Calculated properties

DFT-PBE run on beta-Si3N4 (P63/m), +1.5% uniaxial strain along [0001] (remark: without LO-TO splitting) finished: highest zone-center phonon = 1014 cm-1 [experiment: unstrained Si3N4 (beta, P63/m): highest zone-centre phonon 1045 cm⁻¹ (ceramic, 300 K, micro-Raman)]
MACE-MPA-0 (machine-learned potential) run on Sc2InGaO6 (R3), -1.2% uniaxial strain along [11-20] finished: energy relative to the unstrained cell = 1.045 meV/atom, uniaxial stress, positive in tension = -2.345 GPa
SevenNet-l3i5+D3(BJ) (machine-learned potential) run on 2H-tungsten disulfide (P63/mmc), -0.75% uniaxial deformation along [11-20] finished: volume = 17.5 Å³/atom [experiment: unstrained WS2 (P63/mmc): volume 17.68 Å³/atom (diffraction)]
EAM (force field) run on Pt3Cu5 (P-6m2) finished: volume = 12.9 Å³/atom
DFT-PBE run on tetragonal BaFe2As2 (I4/mmm) (remark: doubtful) finished: density of states within about 0.2 eV of the Fermi level = 0.674 states/eV per atom
DFT (LDA) run on ordered Hf0.5Zr0.5S2, 2D form, +2% in-plane biaxial strain finished: mean distance to the nearest neighbour = 2.534 Å, height between the outermost atoms = 2.821 Å, shortest distance from Hf to its first shell of neighbours = 2.527 Å, longest distance from Hf to its first shell of neighbours = 2.535 Å
DFT-r2SCAN run on ReO3-type aluminum fluoride (remark: doubtful) finished: hole mass (harmonic mean over directions) = 2.586 m_e
PBE+D3(BJ) run on FePSe3 (R-3) (remark: doubtful) finished: calculated band gap = 0.00 eV [experiment: FePSe3 (rhombohedral, R-3): optical gap 1.3 eV]
DFT-PBEsol run on yttrium niobate (P2/c), under biaxial strain of +0.8% in the (001) plane finished: energy relative to the unstrained cell = 1.219 meV/atom, mean in-plane stress, positive in tension = 2.158 GPa
PBE+U run on EuCo3Ga2 (P6/mmm) finished: volume = 15.7 Å³/atom
MACE-MPA-0 (machine-learned potential) run on paraelectric lithium niobate finished: volume = 11.2 Å³/atom [experiment: volume 10.29 Å³/atom (diffraction)]
DFT-r2SCAN run on TiAl2SrO6 (R32), 1.5 GPa finished: lattice constant a = 5.181 Å, lattice constant c = 12.89 Å, density = 4.747 g/cm³, mean distance to the nearest neighbour = 1.907 Å, shortest distance from Ti to its first shell of neighbours = 1.911 Å, longest distance from Ti to its first shell of neighbours = 1.911 Å
DFT-r2SCAN run on Cd3Se2Te (P3m1), under biaxial strain of +3% in the (0001) plane (remark: without LO-TO splitting) finished: highest zone-center phonon = 184 cm-1
DFT-PBE run on Al3ScLa2S9 (Cmmm), 6 GPa finished: volume = 19.0 Å³/atom
DFT-PBE run on Ni2PtFe (P-6m2), under uniaxial strain of +2.4% in the [1-100] direction, other dimensions fixed finished: mean distance to the nearest neighbour = 2.525 Å, shortest distance from Fe to its first shell of neighbours = 2.488 Å, longest distance from Fe to its first shell of neighbours = 2.683 Å
WC run on Zr4C3N (R-3m), on the lattice of Ti4C3N finished: calculated band gap = 0.00 eV
DFT-PBE run on In4P3N (P-43m), under biaxial strain of -0.8% in the (001) plane finished: volume = 23.3 Å³/atom
PET-OMat-S (machine-learned potential) run on WVN2 (Pmn21), under biaxial strain of +3% in the (001) plane finished: volume = 11.7 Å³/atom
DFT-PBE run on M'-LuTaO4 (P2/c), +1% biaxial strain in the (001) plane finished: electron effective mass = 1.97 m_e
RPBE run on gold finished: volume = 18.8 Å³/atom [experiment: volume 16.88 Å³/atom (293 K, diffraction)]
RPBE run on PbGe3 (P63mc) finished: density of states within about 0.2 eV of the Fermi level = 0.158 states/eV per atom
DFT-PBE run on ordered Zr0.2Ti0.8N (Immm), 6 GPa finished: density of states within about 0.2 eV of the Fermi level = 0.389 states/eV per atom
DFT-r2SCAN run on In4AgNi6Pd (Pmm2) finished: density of states within about 0.4 eV of the Fermi level = 0.664 states/eV per atom
DFT-PBEsol run on silicon pyrophosphate (P63/m), under biaxial strain of -1.5% in the (0001) plane finished: calculated smallest direct gap = 6.098 eV